First-principles data

In₂NAs (R3m, #160), (0001) plane strained biaxially by +1.6% by DFT (PBE) => mean atomic volume 22.7 Å³ per atom
zinc-blende BeS by DFT (PBE) => mean atomic volume 14.5 Å³ per atom
PbZrO₃ (Pm3̄m, #221), pressure: 5 GPa by DFT-LDA => mean atomic volume 13.5 Å³ per atom; vs experiment: PbZrO3 (Pbam) at ambient pressure: volume 14.25 Å³/atom (300 K, diffraction)
ordered Hg₀.₅Zn₀.₅S (P6₃mc, #186), +1.5% uniaxial strain parallel to [11̄00] by DFT (PBE) => mean atomic volume 23.5 Å³ per atom